Calculated properties

compound & space group & system & method & cell volume per atom [Å³/atom] & experiment \\
\hline
C10H10O4Te2 & P-1 & - & rVV10 & 11 & - \\
C10H10F6IN2P & C2/m & -1.5% biaxial strain in the (100) plane & r2SCAN+D3(BJ) & 12 & unstrained C10H10F6IN2P (C2/m): volume 12.51 Å³/atom (240 K, diffraction) \\
Cs$_2$UO$_4$ (cesium uranium oxide) & Cmmm & uniaxial [100] strain of +2% & PBEsol+U & 26 & - \\
SrAuAs & P-6m2 & - & HSE06 & 25 & - \\
SiC & P3m1 & biaxially strained by -1% in the (11$\bar{2}$0) plane & MACE-MPA-0 (machine-learned potential) & 10 & unstrained SiC (R3m): volume 10.36 Å³/atom (diffraction) \\
Co6CuAg & Pmm2 & - & r2SCAN & 12 & - \\
VAlF$_5$ (vanadium aluminum fluoride) & Immm & - & MACE-MPA-0 (machine-learned potential) & 12 & - \\
intermetallic PtCu & Pm$\bar{3}$m & - & EAM (force field) & 12 & - \\
intermetallic W$_3$ReMn$_8$ & P3m1 & - & r2SCAN & 12 & - \\
Zn4SeTe2S & Cm & - & MACE-MPA-0 (machine-learned potential) & 26 & - \\
Cu3AsSe4 & I-42m & +0.5% biaxial strain in the (110) plane & MACE-MPA-0 (machine-learned potential) & 22 & - \\
GeSiC & I$\bar{4}$m2 & - & PET-OMAD-S (machine-learned potential) & 14 & - \\